Calculated properties

Q: What does the RPA on parting layers (on PBEsol's orbitals, with r2SCAN+rVV10's spacing and relaxation) give for MgAl$_2$H$_8$ in #164?
A: The exfoliation energy per unit area at the RPA level is 16.0 meV Å⁻².

Task: estimate the r2SCAN meta-GGA result for Nd$_2$GeO$_5$ in #14.
Answer: formation energy -3.1 eV/atom

Task: estimate the r2SCAN+rVV10 result for Sr$_8$AuBi$_5$ in #82.
Answer: incompressibility 32 GPa

Q: What does r2SCAN meta-GGA give for a (111)-oriented Rh$_2$TaGa surface in #225?
A: The work function is 5.0 eV.

Task: estimate the r2SCAN meta-GGA result for NiPd$_4$ in #139.
Answer: elongation of the Wulff polyhedron 1, equilibrium morphology flatness 1.044, average surface energy of the equilibrium crystal shape 1.66 J m-2, E$_f$ of a 5 nm nanoparticle 0.171 eV/atom and sphericity of the equilibrium crystal shape 0.94

Task: estimate the the study of a defect (r2SCAN+rVV10, against HSE06's band edges) result for a substitutional Na impurity at the Cd site in Cd$_2$SnSiAs$_4$ in #82.
Answer: defect formation enthalpy at mid-gap E$_F$ under the growth conditions most favourable to the defect 0.84 eV

Task: estimate the r2SCAN+rVV10 result for a (11-21)-oriented Mg$_4$NiRh surface in #180 (without spin polarization).
Answer: surface energy 1.4 J m-2

Task: estimate the HSE06 hybrid DFT result for Sr$_2$PbO$_4$ in #55.
Answer: theoretical E$_g$ 2.8 eV
As measured, it has a band gap of 1.75 eV (orthorhombic Pbam, powder, 300 K, UV-Vis diffuse reflectance).